Calculated properties

## Ca3SbBrCl2 [P4/mmm]
r²SCAN results
lowest q = 0 optical phonon frequency ν$_{opt}$ (minus sign if imaginary): 38.64 cm-1
ε$_∞$ (isotropic average): 4.267
mean long-wavelength refractive index: 2.066

## Ga$_3$NPAs [Imm2, #44], cell parameters taken from Al$_3$NPAs
r²SCAN results
lowest q = 0 optical phonon frequency ν$_{opt}$ (minus sign if imaginary): 79.33 cm-1

## defect chalcopyrite MnGa$_2$S$_4$
r²SCAN results
lowest q = 0 optical phonon frequency ν$_{opt}$ (minus sign if imaginary): 105.8 cm-1

## Hg$_4$Zn$_3$Se$_2$Te$_5$ [R3m, #160]
PBEsol results
lowest q = 0 optical phonon frequency ν$_{opt}$ (minus sign if imaginary): 15.27 cm-1

## Ba$_3$Sc$_2$Cu$_2$O$_5$S$_2$ [I4/mmm, #139]
PBEsol results
lowest q = 0 optical phonon frequency ν$_{opt}$ (minus sign if imaginary): 41.64 cm-1

## GePTe3 [R-3], +3% biaxial strain in the (0001) plane
LDA results
lowest q = 0 optical phonon frequency ν$_{opt}$ (minus sign if imaginary): 52.40 cm-1

## Mo$_2$Al$_2$C [P6$_3$/mmc, #194]
PET-OMAD-S (machine-learned potential) results
lowest q = 0 optical phonon frequency ν$_{opt}$ (minus sign if imaginary): -87.60 cm-1

## TiMnSn$_2$O$_8$ [Immm, #71]
PBEsol results
lowest q = 0 optical phonon frequency ν$_{opt}$ (minus sign if imaginary): 91.55 cm-1

## gamma′-Ni$_3$Al [Pm$\bar{3}$m, #221], +1% axial strain in the [001] direction
vdW-DF2 results
lowest q = 0 optical phonon frequency ν$_{opt}$ (minus sign if imaginary): 168.1 cm-1

## W3MoS2Se6 [P3m1], +0.75% biaxial strain in the (0001) plane
PET-OMat-S+D3(BJ) (machine-learned potential) results
lowest q = 0 optical phonon frequency ν$_{opt}$ (minus sign if imaginary): 16.11 cm-1

## MnRuNiAl [F$\bar{4}$3m, #216]
PET-OMat-S (machine-learned potential) results
lowest q = 0 optical phonon frequency ν$_{opt}$ (minus sign if imaginary): 192.6 cm-1

## TaRu$_5$Si$_4$ [P4/mmm, #123], +1.5% (110) biaxial strain
SevenNet-0 (machine-learned potential) results
lowest q = 0 optical phonon frequency ν$_{opt}$ (minus sign if imaginary): 41.48 cm-1

## NaLiTeO$_4$ [I$\bar{4}$, #82], uniaxially strained by +2.4% along [110], zero transverse strain
PBEsol results
lowest q = 0 optical phonon frequency ν$_{opt}$ (minus sign if imaginary): 133.5 cm-1

## B2 LiPd, +1% (111) biaxial strain
LDA results
lowest q = 0 optical phonon frequency ν$_{opt}$ (minus sign if imaginary): 394.9 cm-1

## SnGe$_7$Si$_4$ [P1, #1], +1.6% biaxial strain parallel to (001), zero out-of-plane strain
r²SCAN results
lowest q = 0 optical phonon frequency ν$_{opt}$ (minus sign if imaginary): 68.74 cm-1

## Li$_7$O$_2$Cl$_3$ [I4/mmm, #139]
MACE-MPA-0 (machine-learned potential) results
lowest q = 0 optical phonon frequency ν$_{opt}$ (minus sign if imaginary): 64.01 cm-1

## NaAlS2 [P-4m2]
GAM results
lowest q = 0 optical phonon frequency ν$_{opt}$ (minus sign if imaginary): 118.4 cm-1
ε$_∞$ (isotropic average): 3.670
mean long-wavelength refractive index: 1.916
extraordinary minus ordinary refractive index: -0.138

## Ti$_2$GaGe$_3$ [Amm2, #38], +2.4% (001) biaxial strain
r²SCAN results
lowest q = 0 optical phonon frequency ν$_{opt}$ (minus sign if imaginary): 95.66 cm-1

## pyrite FeS$_2$
r²SCAN results
lowest q = 0 optical phonon frequency ν$_{opt}$ (minus sign if imaginary): 218.9 cm-1
Tr(κ$_L$)/3 at 300 K: 42.91 W m-1 K-1
orientation-averaged phonon thermal conductivity at 300 K for isotopically pure material: 46.57 W m-1 K-1
experiment: thermal conductivity = 47.8 W/(m K) (single crystal, 295 K)

## Sn$_2$Pb$_3$Se$_2$Te$_3$ [R3m, #160]
PBEsol results
lowest q = 0 optical phonon frequency ν$_{opt}$ (minus sign if imaginary): 34.24 cm-1

## SiS$_2$ [P3$_2$21, #154], at 4.5 gigapascals
HSE06 results
lowest q = 0 optical phonon frequency ν$_{opt}$ (minus sign if imaginary): 77.57 cm-1

## Sc$_3$CoAu$_2$ [P4/mmm, #123], cell parameters taken from Sc$_3$CoPd$_2$
PBEsol results
lowest q = 0 optical phonon frequency ν$_{opt}$ (minus sign if imaginary): 59.43 cm-1

## GaAl$_6$N$_4$As$_3$ [R3m, #160]
SevenNet-0 (machine-learned potential) results
remark: doubtful: it relaxed to a cell whose proportions differ from the given one's by over 8%
lowest q = 0 optical phonon frequency ν$_{opt}$ (minus sign if imaginary): 23.57 cm-1

## HfPtNiZn [F$\bar{4}$3m, #216]
PET-OMat-S (machine-learned potential) results
lowest q = 0 optical phonon frequency ν$_{opt}$ (minus sign if imaginary): 94.96 cm-1